Computed values

Q: What does PBE+D3(BJ) give for ordered SnS₁.₂₅Se₀.₇₅ (P3m1)?
A: The E_f is -0.46 eV per atom.

Task: estimate the PET-OMAD-S (machine-learned potential) result for ZrGeO₄ (zirconium germanate) (Cmmm).
Answer: cell volume per atom 11.1 Å^3/atom
Experimentally, ZrGeO4 (I41/a) has a volume of 10.41 Å³/atom (diffraction).